compound; space group; case; functional; remark; result; experiment
MgCd3SeTe3; Pmm2; -; GLLB-SC; -; electron effective mass 0.13 m0; -
GaCu2LuS4; I-4; -; DFT (PBEsol); -; mean atomic volume 20 Å3/atom; -
MoNb6Pd; I4/mmm; -; hybrid DFT (HSE06); -; mean atomic volume 17 Å3/atom; -
Mn2SnTe4; Cmmm; -; DFT-LDA; not the ground state; ΔHf 0.0 eV atom⁻¹; -
V3Mg2O8; P6_3mc; same cell size and shape as Mg2Mo3O8; vdW-DF-cx; -; highest spin moment of any atom 0.969 Bohr magnetons; -
L1₂-ordered AgPt3; -; uniaxial [001] strain of +1.6%; PET-OMat-S (machine-learned potential); without LO-TO splitting; maximum zone-center phonon frequency (no LO-TO splitting) 187 cm^-1; -
cadmium carbodiimide (CdCN2); R-3m; uniaxial [11-20] strain of -0.75%; DFT (PBEsol); -; calculated min. direct gap 2.389 eV; -
Co2LaB2; I4/mmm; (001) in-plane biaxial strain of -2%; MACE-MPA-0 (machine-learned potential); without LO-TO splitting; maximum zone-center phonon frequency (no LO-TO splitting) 565 cm^-1; -
ScYSi2O7; C2; -; DFT (PBEsol); -; "arithmetic mean of the Voigt and Reuss shear moduli 63.95 GPa; VRH Young's modulus 168.1 GPa; highest Γ-point phonon frequency of the simulation cell 1053 cm^-1; excess enthalpy over a mechanical mixture of C2/m Y2Si2O7 and C2/m Sc2Si2O7 -0.378 meV per atom; VRH Poisson's ratio 0.314; polycrystalline P-wave velocity 7.922 km s⁻¹"; -
Sn5Si3; Cm; -; hybrid DFT (HSE06); -; calculated electronic band gap 0.4 eV; -
Sc2Te3; Immm; -; DFT (r2SCAN); without LO-TO splitting; maximum zone-center phonon frequency (no LO-TO splitting) 240 cm^-1; -
InAuPt2; P4/mmm; -; DFT-LDA; -; ΔHf -0.3 eV atom⁻¹; -
ZrTe2; R-3m; -; r2SCAN+D3(BJ); -; "a-axis lattice constant 3.985 Å; cell parameter along the c axis 20.91 Å; mass per unit volume 6.000 g/cc; average nearest-neighbour interatomic distance 2.903 Å; min. Zr–1NN distance 2.903 Å; maximum first-shell bond length around zirconium 2.903 Å"; ZrTe2 (P-3m1): density 6.38 g/cm³
NbRb2CsSe3Te; Cm; uniaxial [010] strain of +3%; hybrid DFT (HSE06); -; calculated min. direct gap 2.626 eV; -
c-boron nitride; -; uniaxial [001] strain of -1%; DFT (PBEsol); without LO-TO splitting; maximum zone-center phonon frequency (no LO-TO splitting) 1060 cm^-1; unstrained BN (zinc blende (cubic), F-43m): highest zone-centre phonon 1056 cm⁻¹ (Raman scattering)
Al4P3As; R3m; -; DFT (r2SCAN); -; mean atomic volume 21 Å3/atom; -
InCa2SbO6; C2/m; (100) in-plane biaxial strain of +0.8%; DFT (r2SCAN); -; "lowest q = 0 optical phonon frequency ν_opt (minus sign if imaginary) 55.92 cm^-1; ⟨ε∞⟩ 3.888; directionally averaged long-wavelength refractive index 1.972"; -
Ba3SrAu4Sn2; C2; -; rev-vdW-DF2; doubtful: it includes the strain energy of another functional's geometry; ΔHf -0.7 eV atom⁻¹; -
AgRhW2; I4/mmm; -; DFT (PBEsol); -; electron-phonon resistivity at 300 K 41 micro-ohm cm; -
Cu2TeI6; R-3; -; PET-OMat-S+D3(BJ) (machine-learned potential); -; ΔHf -0.4 eV atom⁻¹; -
AlYLi2Se2S2; C2; -; DFT (r2SCAN); -; ΔHf -1.6 eV atom⁻¹; -
Hf8Rh2AgAu; I4/mmm; -2% biaxial strain in the (110) plane; r2SCAN-L; -; mean atomic volume 19 Å3/atom; -
W2AlSb3; P-4m2; -; HISS; -; calculated electronic band gap 0.0 eV; -
SrMg2InZn; I4mm; -; DFT (PBEsol); -; "(ρλ)_ab 10.13 10⁻¹⁶ Ω m²; ρλ figure of merit for c-axis transport 12.19 10⁻¹⁶ Ω m²; VRH Poisson's ratio 0.348"; -